## MoRh6Ga (space group #123), +2.4% uniaxial strain along [100], other dimensions held
r²SCAN+SOC results
calculated band gap: 0.0 eV

## Ge2S2SeTe (space group Cm), on the lattice of Sn2S2SeTe
HSE06 hybrid DFT results
calculated band gap: 0.0 eV

## C10H12N2Se4 (space group #2)
HSE06+D3(BJ) results
calculated band gap: 3.3 eV

## Pd3Nb2S8 (space group #164)
DFT-LDA results
calculated band gap: 1.0 eV

## Sr2W3O8 (space group #12), on the lattice of Sr2V3O8
DFT-LDA results
remark: doubtful: a missing or small moment may come from starting with too little spin, or none
calculated band gap: 0.0 eV

## Ta2SnO6 (space group #12), -0.8% biaxial strain in the (001) plane
DFT (PBEsol) results
calculated band gap: 2.1 eV

## CF4 phase II, +0.5% biaxial strain in the (001) plane
MN12-SX results
calculated band gap: 11.8 eV

## OsCl4 (space group #65), +2% biaxial strain in the (001) plane, other dimensions held
HSE06+D3 results
calculated band gap: 2.1 eV

## SrMgAg2In2 (space group #164), -0.5% biaxial strain in the (0001) plane
BLYP results
calculated band gap: 0.0 eV

## Sn2InN (space group R3m)
SG4 results
calculated band gap: 0.0 eV

## C4H8N10S8 (space group #2)
HSE06+D3(BJ) results
calculated band gap: 1.9 eV

## Cs2RbAsF6 (space group #225)
HSEsol results
calculated band gap: 5.7 eV

## Sr2HfPt4Ga3 (space group P-4m2)
r2SCAN meta-GGA results
calculated band gap: 0.0 eV

## CaSc2O4 (space group Pnma), at 20 GPa
HSE06 hybrid DFT results
calculated band gap: 5.1 eV

## Nb2MoNi (space group #123)
PBEsol+DMFT results
calculated band gap: 0.0 eV

## YBiO4 (space group #141)
mBJ results
calculated band gap: 2.4 eV

## BaSrCrNbO6 (space group #216), spins alternating (111) planes
DFT (PBEsol) results
calculated band gap: 1.1 eV

## Hf6SnBi2 (space group #189), P-62m order with 50% unlike pairs
rMS-RPBEl results
calculated band gap: 0.0 eV

## Ge3SeTe2 (space group #156)
HSE06 hybrid DFT results
calculated band gap: 0.7 eV

## RuPt6Ag3 (space group #156)
HSE12 results
calculated band gap: 0.0 eV

## C12H12S4 (space group #14), at 2 GPa
HSE06+D3(BJ) results
calculated band gap: 2.1 eV

## LaFBr2 (space group P63/mmc)
DFT-LDA results
calculated band gap: 3.5 eV

## Nb2MoSe4Te2 (space group #187)
HSEsol results
calculated band gap: 0.0 eV

## S (space group Pnnm), at 3 GPa
GLLB-SC results
calculated band gap: 2.9 eV
experiment: S (Fddd) at ambient pressure: band gap 2.6 eV (300 K)

## Hf3ZrO8 (space group P-4m2), -2% biaxial strain in the (110) plane
HSE06@PBE results
calculated band gap: 6.2 eV

## InTe (space group Fm-3m), +2.4% uniaxial strain along [111], other dimensions held
DFT (PBEsol) results
calculated band gap: 0.0 eV
experiment: unstrained InTe (tetragonal TlSe-type, I4/mcm): band gap 0.4 eV (77 K, scanning tunnelling spectroscopy)

## Sn3PbO8 (space group #6), +2% biaxial strain in the (001) plane
HSE06 hybrid DFT results
calculated band gap: 1.6 eV

## TiTaNiSi5 (space group P4/mmm)
HSE12 results
calculated band gap: 0.0 eV

## LaMnSbO6 (space group #149), at 3 GPa
HSE06 hybrid DFT results
calculated band gap: 4.2 eV

## ZrSiC2 (space group #156), +1.5% biaxial strain in the (0001) plane, other dimensions held
HSE06@PBE results
calculated band gap: 1.1 eV

## GeSi13 (space group Cm), at 1.5 GPa
DFT-LDA results
calculated band gap: 0.5 eV

## Ba4CrCuF12 (space group #12)
r2SCAN meta-GGA results
remark: doubtful
calculated band gap: 1.7 eV